With PBEsol, we obtain for cubic Ti-Fe-Au compound TiFe$_4$Au (F-43m) (remark: doubtful) a N(E) within ~0.2 eV of E$_F$ of 1.069 states/eV per atom, a spin polarisation in the vicinity of the Fermi level of -35.34 %, a polycrystalline shear modulus in the Voigt-Reuss-Hill approximation of 102.5 GPa, an aggregate Young's modulus Y (VRH) of 262.0 GPa, an elastic stiffness c11 of 298.5 GPa and an elastic stiffness c12 of 146.2 GPa.
Calculations on rhombohedral Al$_5$P$_2$As$_2$Bi (R3m) with PET-OMat-S (machine-learned potential) yield an atomic volume of 24.0 Å^3/atom.
Calculations on hexagonal niobium copper carbide Nb$_2$CuC (P6$_3$/mmc) with r²SCAN yield a lattice parameter along the a axis of 3.130 Å, a unit cell dimension c of 13.16 Å, a calculated density of 7.770 g/cm^3 and a mean nearest-neighbor separation of 2.321 Å. Experimentally, it has a = 3.153, c = 13.587 Å (powder, X-ray diffraction).
With AM05, we obtain for scheelite strontium tungsten oxide (I4$_1$/a) (+1.6% uniaxial strain along [110]) a theoretical E$_{gap}$ of 4.39 eV.
With r²SCAN, we obtain for YRu2P2 (I4/mmm) (+2.25% shear strain between [100] and [001]) a mean nearest-neighbor separation of 2.479 Å, a shortest P–neighbor distance in the first coordination shell of 2.332 Å and a distance from phosphorus to the furthest atom in its first coordination sphere of 2.415 Å.
With PET-MAD-S 1.6 (machine-learned potential), we obtain for triclinic ordered Zn$_{1.5}$Hg$_{0.5}$WO$_4$ (P1) (-1.2% uniaxial strain along [001]) an atomic volume of 14.0 Å^3/atom.
With PBEsol, we obtain for ZrSi3C4 (P-4m2) an electron effective mass m* of 0.49 m₀.
Calculations on weberite-type La$_3$TaO$_7$ (-3% uniaxial strain along [010]) with r²SCAN yield a lowest optical phonon frequency at Γ (imaginary shown as negative) of 53.61 cm⁻¹, an average high-frequency dielectric constant of 4.519 and a mean long-wavelength refractive index of 2.126.
Calculations on rhombohedral strontium bismuth tantalum oxide Sr$_2$BiTaO$_6$ (R-3) with PBEsol (remark: doubtful) yield an electron effective mass m* of 0.80 m₀.
With LDA, we obtain for Nb2C (Pnnm) (remark: doubtful: it includes the strain energy of another functional's geometry) an enthalpy of formation of -0.54 eV per atom. In the lab, Nb2C (phase not stated) shows a formation enthalpy of -45.4 kcal/mol (298 K).
With PET-OMat-S (machine-learned potential), we obtain for MgVO3 (Cmcm) (remark: without LO-TO splitting) a highest optical phonon frequency at Γ of 950 cm⁻¹.
Calculations on tetragonal zirconium vanadium silicide ZrVSi (P4/nmm) with SCAN yield a theoretical E$_{gap}$ of 0.00 eV.
Calculations on rhombohedral Ti-Nb-Cu-Al compound TiNbCuAl$_3$ (R3m) with HSE06 yield a N(E) within ~0.4 eV of E$_F$ of 0.429 states/eV per atom and an energy relative to the composition-weighted average of Nb$_2$CuAl$_3$ and Ti$_2$CuAl$_3$ in their R-3m forms of 19.20 meV per atom.
Calculations on tetragonal Cs$_2$KZrOH$_5$ (I4mm) (-1% uniaxial strain along [100]) with r²SCAN (remark: without LO-TO splitting) yield a highest optical phonon frequency at Γ of 1469 cm⁻¹.
With HSE06, we obtain for monoclinic barium bismuth tantalum oxide Ba$_2$BiTaO$_6$ (C2/m) (+2% uniaxial strain along [001], other dimensions held) a theoretical E$_{gap}$ of 3.49 eV. Measurements on Ba2BiTaO6 (R-3) find a band gap of 3.2 eV (film, 40 nm, optical absorption).
Calculations on tetragonal Sc-Rh-Cu compound ScRh$_2$Cu (P4/mmm) with BEEF-vdW yield an elastic stiffness c13 of 137.0 GPa, an elastic stiffness c33 of 174.7 GPa, an elastic stiffness c44 of 78.59 GPa, a Voigt-Reuss-Hill Poisson ratio ν$_{VRH}$ of 0.343, a polycrystalline P-wave velocity of 5.014 km/s and a v$_t$ (polycrystal) of 2.453 km/s.
With optB88-vdW, we obtain for monoclinic ordered PbSe$_{0.5}$S$_{0.25}$Te$_{0.25}$ (Cm) (+2% uniaxial strain along [001]) a lowest optical phonon frequency at Γ (imaginary shown as negative) of 26.95 cm⁻¹.
Calculations on tetragonal Mo-Ir-Ni-Zn compound MoIrNiZn (I-4m2) with SevenNet-l3i5 (machine-learned potential) yield an enthalpy of formation of -0.15 eV per atom.
With r²SCAN, we obtain for orthorhombic Mn-Pt compound MnPt$_5$ (Cmmm) a N(E) within ~0.2 eV of E$_F$ of 0.775 states/eV per atom, a spin polarisation in the vicinity of the Fermi level of 21.04 % and a largest local spin magnetic moment μ$_{spin}$ of 4.165 Bohr magnetons.
Calculations on Cu3SbSe4 (P-43m) with HSE06 yield a N(E) within ~0.2 eV of E$_F$ of 0.146 states/eV per atom.
With PET-OMAD-S (machine-learned potential), we obtain for Sr2RuGa (R3m) (at 1.5 GPa) a lowest optical phonon frequency at Γ (imaginary shown as negative) of 71.86 cm⁻¹.
With AK13, we obtain for orthorhombic strontium magnesium zirconium oxide SrMg$_2$Zr$_2$O$_7$ (Imm2) a hole effective mass (harmonic mean over directions) of 1.950 m₀.
With LDA, we obtain for anatase TiO2 (I41/amd) a theoretical E$_{gap}$ of 1.93 eV. In experiments on it, the band gap is 3.2 eV (anatase, bulk value).
Calculations on rosiaite-type calcium metaantimonate with rev-vdW-DF2 yield an atomic volume of 13.5 Å^3/atom. Experiment gives it a volume of 13.27 Å³/atom (294 K, diffraction).
With optB88-vdW, we obtain for tetragonal tantalum niobium selenide TaNbSe (P4/nmm) (remark: doubtful: it includes the strain energy of another functional's geometry) an energy relative to the composition-weighted average of Ta$_2$Se and Nb$_2$Se in their P4/nmm forms of -37.52 meV per atom.
Calculations on orthorhombic Cu$_2$GeSSe$_2$ (Cmc2$_1$) with r2SCAN-L yield a theoretical E$_{gap}$ of 0.15 eV.
With PET-OMAD-S (machine-learned potential), we obtain for tetragonal Hf-Cu-Ga compound HfCuGa$_2$ (P4/mmm) (remark: without LO-TO splitting) a highest optical phonon frequency at Γ of 210 cm⁻¹.
Calculations on LiAu5Al (P4/mmm) with PBEsol yield a compression modulus of 124 GPa.
Calculations on Cu2HgSnSeSTe2 (P1) with r²SCAN yield an enthalpy of formation of -0.26 eV per atom.
With SOGGA, we obtain for rhombohedral scandium lead titanium oxide Sc$_2$PbTiO$_6$ (R3) (+1.2% biaxial strain in the (0001) plane) an average high-frequency dielectric constant of 6.238, a mean long-wavelength refractive index of 2.498 and an optical birefringence (extraordinary minus ordinary) of -0.104.
Calculations on orthorhombic titanium niobium nitride TiNbN$_2$ (Pmm2) with PBEsol yield a Voigt-Reuss-Hill Poisson ratio ν$_{VRH}$ of 0.243, a polycrystalline P-wave velocity of 8.906 km/s, a v$_t$ (polycrystal) of 5.188 km/s and an elastic-constant Debye temperature T$_D$ of 792.9 K.
Calculations on Al2Ga2SbAs3 (Pmm2) (+1.5% biaxial strain in the (001) plane) with HSE06 yield an atomic volume of 24.8 Å^3/atom.